Benchmark for C5H9N5S (P21/c)

Volume. Calculations give 8.76 Å³/atom with r2SCAN+rVV10. Measurements give 9.12 Å³/atom (120 K, diffraction).